Calculated properties

* OsO2 (P42/mnm): optB86b-vdW mean atomic volume 10.8 Å3/atom; vs expt.: volume 10.75 Å³/atom (diffraction)
* BaPt$_{4}$Cd (F-43m), (001) plane strained biaxially by -2%: GGA-PBEsol mean atomic volume 18.7 Å3/atom
* Nb$_{2}$Ni (I4/mcm): LDA (VWN) electronic density of states near the Fermi level (within about 0.2 eV) 1.212 states/eV per atom
* InGa2N2As (Imm2): DFT-LDA electronic density of states near the Fermi level (within about 0.4 eV) 0.131 states/eV per atom
* ordered Ba$_{0.5}$Sr$_{0.5}$InO$_{3}$ (Fm-3m): HSE electronic density of states near the Fermi level (within about 0.4 eV) 0.478 states/eV per atom, modulus of rigidity (Hill average) 52.40 GPa, E$_{Hill}$ 137.6 GPa, ω$_{max}$(Γ) of the simulation cell 669.8 1/cm, VRH Poisson's ratio 0.313, longitudinal sound speed in the polycrystalline material 5.514 km s⁻¹
* YCuAs (P6$_{3}$/mmc): TM electronic density of states near the Fermi level (within about 0.2 eV) 0.580 states/eV per atom
* VNb$_{2}$CN$_{2}$ (I4/mmm), keeping the TiNb$_{2}$CN$_{2}$ lattice: DFT-LDA computed band gap E$_{g}$ 0.00 eV
* Ti2NbAl9 (Fmmm): PET-MAD-S 1.6 (machine-learned potential) modulus of rigidity (Hill average) 91.89 GPa, E$_{Hill}$ 213.9 GPa, ω$_{max}$(Γ) of the simulation cell 363.2 1/cm, energy of mixing ΔE$_{mix}$ (reference states: TiAl$_{3}$ and NbAl$_{3}$, both in space group I4/mmm) 2.156 meV per atom, VRH Poisson's ratio 0.164, longitudinal sound speed in the polycrystalline material 7.741 km s⁻¹
* NbN (R3m): HSE electronic density of states near the Fermi level (within about 0.2 eV) 0.263 states/eV per atom, mean Fermi speed 4.497 10⁵ m/s
* Ca$_{2}$BiI (R-3m): GGA-PBEsol hole eff. mass (directional harmonic avg.) 0.340 m_e, modulus of rigidity (Hill average) 14.66 GPa, E$_{Hill}$ 37.05 GPa, stiffness matrix element C11 50.08 GPa, stiffness matrix element C12 17.95 GPa
* VPd$_{7}$ (I4/mmm): HSE computed band gap E$_{g}$ 0.00 eV
* MnP-type NiSi (Pnma), -2% uniaxial strain parallel to [001]: HSE computed band gap E$_{g}$ 0.00 eV; vs expt.: unstrained NiSi (Pnma): band gap 0 eV (metallic, no gap)
* Hf$_{3}$PtSe$_{8}$ (P-3m1), (0001) plane strained biaxially by +1.6%: HSE06+D3(BJ) lowest zone-centre optic mode frequency (negative when imaginary) 20.02 1/cm
* ordered In$_{2}$Sb$_{0.5}$As$_{0.5}$Bi (I-4): WC mean atomic volume 34.8 Å3/atom
* ordered Hg$_{0.25}$Mg$_{0.75}$S$_{0.25}$Te$_{0.75}$ (Amm2): GGA-PBEsol hole eff. mass (directional harmonic avg.) 0.289 m_e
* TaV$_{3}$S$_{4}$Se$_{4}$ (P3m1): DFT-LDA computed band gap E$_{g}$ 0.00 eV
* ordered NaCaAs$_{0.75}$P$_{0.25}$ (P-43m): PET-OMAD-S (machine-learned potential) mean atomic volume 26.7 Å3/atom
* YHfAl6 (P-6m2): r²SCAN calculated density 4.944 g cm⁻³, average nearest-neighbor distance 2.793 Å, lattice parameter a 6.041 Å, cell length c 4.562 Å, average nearest-neighbor distance at the 12-coordinate Hf site 2.990 Å
* BaBeSnO4 (Cm): GGA-PBEsol mean atomic volume 15.7 Å3/atom
* Zr2Ga (P63/mmc): vdW-DF-cx electronic density of states near the Fermi level (within about 0.2 eV) 0.942 states/eV per atom
* ordered ZrHf$_{0.75}$Ti$_{0.25}$Ge (I-42m): PBEsol+DMFT computed band gap E$_{g}$ 0.00 eV
* CuAgCdSiSe$_{2}$Te$_{2}$ (P1): r²SCAN ΔH$_{f}$ -0.33 eV/atom
* Fe3Ge (Pm-3m): LDA+SOC electronic density of states near the Fermi level (within about 0.2 eV) 0.949 states/eV per atom, largest single-site spin moment (m$_{max}$) 2.093 Bohr magnetons, largest magnitude of the atomic orbital moment μ$_{L}$ 0.068 Bohr magnetons; vs expt.: ordered moment 2.2 μB (for Fe, by magnetisation measurements)
* Cu$_{2}$ZnI$_{4}$ (P-42m): DFT-LDA lowest zone-centre optic mode frequency (negative when imaginary) 55.04 1/cm
* MnCo (Pm-3m), (110)-plane biaxial strain: +3.6%, cell clamped out of plane: HSE electronic density of states near the Fermi level (within about 0.2 eV) 0.535 states/eV per atom, spin polarization near E$_{F}$ -51.54 %, largest single-site spin moment (m$_{max}$) 4.096 Bohr magnetons
* CsZn2BO3Cl2 (R32): TASK hole eff. mass (directional harmonic avg.) 2.013 m_e
* HfSc$_{3}$Ga$_{4}$Sb$_{4}$ (I4mm): OFR2 mean atomic volume 21.4 Å3/atom
* C$_{3}$IN (P2$_{1}$/m): HSE06+D3 d$_{avg}$ (I site to first-shell neighbours) 1.970 Å
* Bi$_{2}$O$_{2}$Te (I4/mmm): DFT-LDA mean atomic volume 19.5 Å3/atom
* YScW$_{10}$ (C2/m): GAM ΔH$_{f}$ 0.34 eV/atom
* ordered Al$_{0.6}$Ga$_{0.2}$In$_{0.2}$N (Imm2): GGA-PBEsol mean atomic volume 9.5 Å3/atom
* Y3ZnIn2Al3 (P-62m): SevenNet-l3i5 (machine-learned potential) bulk modulus B 67 GPa